Simulation summary

compound; space group; system; functional; remark; result; observed
Ti2Pb2P3F3; Pmmm; -; SevenNet-0 (machine-learned potential); -; volume 17.6 Å³ per atom; -
zincblende AlP; F-43m; -3% isotropic strain within the (110) plane; GFN1-xTB (tight binding); -; volume 20.7 Å³ per atom; -
rhombohedral MoS2; -; +1.2% strain applied along the [11-20] axis; GFN1-xTB (tight binding); doubtful: it relaxed to a cell whose proportions differ from the given one's by over 8%; lowest optical phonon at the zone centre (negative if imaginary) 235.9 cm⁻¹; -
Sn2ZrTiO6; Pmm2; -; HSE; -; calculated smallest direct gap 2.668 eV; -
WMo; Cmmm; -0.8% uniaxial strain along [001]; AM05; -; lowest optical phonon at the zone centre (negative if imaginary) 148.1 cm⁻¹; -
Mg2SiO4; P-3m1; -1% uniaxial strain along [0001]; PBE+D3(BJ); -; calculated band gap 4.82 eV; unstrained Mg2SiO4 (forsterite, Pnma): band gap 8.4 eV (single crystal)
beta-SnS; -; -; rev-vdW-DF2; -; volume 24.1 Å³ per atom; SnS (Pnma): volume 24.31 Å³/atom (diffraction)
SnHfCd2O6; R3; -; MACE-MPA-0 (machine-learned potential); -; "elastic constant C44 38.50 GPa; Poisson's ratio (Hill average) 0.357; longitudinal speed of sound in a polycrystal 4.971 km/s; transverse speed of sound in a polycrystal 2.342 km/s; elastic Debye temperature 329.6 K"; -